Calculated properties

Al3NPAs in P3m1 (at 4 GPa) was studied in WC, where its mean atomic volume equals 17 Å³/atom.
GeMoN₄Na₂ in I4̄ was studied in DFT (r2SCAN), where its mean atomic volume equals 14 Å³/atom.
Within r²SCAN0, cesium lanthanum bismuth sulfide (Cs₂LaBiS₄) in P2/m is found to have a mean atomic volume of 31 Å³/atom.
BiCa₄NTe in Cmcm was studied in PET-OMat-S (machine-learned potential), where its mean atomic volume equals 27 Å³/atom.
Within DFT-PBEsol, Al₂GeN₄Zn in I4̄2m is found to have a mean atomic volume of 11 Å³/atom.
intermetallic MnFe₂Pd₃ in P4/mmm was studied in hybrid DFT (HSE06) (remark: not the ground state; doubtful: it relaxed to a cell whose proportions differ from the given one's by over 8%), where its mean atomic volume equals 15 Å³/atom.
Within DFT-PBEsol, ordered Cd₀.₅Hg₀.₅S in P4̄m2 (at 4 GPa) is found to have a mean atomic volume of 24 Å³/atom.
TiTaRuAl3 in Amm2 was studied in MACE-MPA-0 (machine-learned potential), where its mean atomic volume equals 15 Å³/atom.
Within hybrid DFT (HSE06), Cl₅Cs₂KOZr in I4mm is found to have a mean atomic volume of 32 Å³/atom.
Within SG4, intermetallic MgNi₂Al in Fm3̄m is found to have a mean atomic volume of 13 Å³/atom.
Within DFT (r2SCAN), intermetallic Ti₄IrAg in P4/mmm (at 8 GPa) is found to have a mean atomic volume of 16 Å³/atom.
Within SevenNet-l3i5 (machine-learned potential), strontium hafnium platinum oxide (Sr₂HfPtO₆) in C2/m (+3% (001) biaxial strain) is found to have a mean atomic volume of 14 Å³/atom.
Ge5Si3 in Cm (-2% biaxial strain in the (010) plane) was studied in Tersoff (force field), where its mean atomic volume equals 21 Å³/atom.
titanium vanadium carbide (TiVC₂) in P6₃/mmc was studied in BLYP, where its mean atomic volume equals 10 Å³/atom.
Within DFT-PBEsol, V2Ru in P-3m1 is found to have a mean atomic volume of 13 Å³/atom.
zinc-blende GeC in F-43m was studied in SCAN+rVV10, where its mean atomic volume equals 12 Å³/atom.
pyrite PdSe₂ (+1.5% (001) biaxial strain) was studied in DFT-PBEsol, where its mean atomic volume equals 20 Å³/atom. Measurements on unstrained PdSe2 (Pbca) find a volume of 21.20 Å³/atom (diffraction).
Within DFT-PBEsol, hafnium titanium indium carbide (Hf₂TiInC) in P4/mmm is found to have a mean atomic volume of 17 Å³/atom.
MgYCu2Si2 in P-3m1 was studied in DFT (r2SCAN), where its mean atomic volume equals 16 Å³/atom.
Within DFT (LDA), S₂SeSr₂ in C2/m is found to have a mean atomic volume of 26 Å³/atom.
Within DFT-PBEsol, CsS₂Sb in R3m is found to have a mean atomic volume of 28 Å³/atom. As measured, CsS2Sb (P21/c) has a volume of 32.64 Å³/atom (diffraction).
theta-Al₂O₃ in C2/m was studied in PET-OMat-S (machine-learned potential), where its mean atomic volume equals 10 Å³/atom. Experiment gives it a volume of 9.37 Å³/atom (diffraction).
cadmium gallium selenide (CdGa₂Se₄) in P4̄2m was studied in DFT-PBEsol, where its mean atomic volume equals 25 Å³/atom. Measurements on CdGa2Se4 (I-4) find a volume of 25.28 Å³/atom (diffraction).
Within vdW-DF3-opt2, intermetallic NbW₂Ir₃ in P4/mmm is found to have a mean atomic volume of 15 Å³/atom.
Within r²SCAN0, potassium lithium antimonide (KLi₂Sb) in R3̄m is found to have a mean atomic volume of 28 Å³/atom.
Within DFT (r2SCAN), Cu₂PS₄ in I4̄2m is found to have a mean atomic volume of 19 Å³/atom.
Within TM, yttrium aluminum fluoride (YAlF₆) in Fm3̄m is found to have a mean atomic volume of 16 Å³/atom.
Within SCAN, SrMgPt2Sn in I-4m2 is found to have a mean atomic volume of 22 Å³/atom.
Y3PtZn2 in P-3m1 was studied in optB86b-vdW, where its mean atomic volume equals 22 Å³/atom.
Within r²SCAN-L, cobalt nickel silicide (CoNiSi₂) in Pmc2₁ is found to have a mean atomic volume of 12 Å³/atom.
Within hybrid DFT (HSE06), intermetallic Y₄PdZn in P4/mmm is found to have a mean atomic volume of 27 Å³/atom.
zinc-blende MgSe (+3% (001) biaxial strain) was studied in vdW-DF, where its mean atomic volume equals 29 Å³/atom.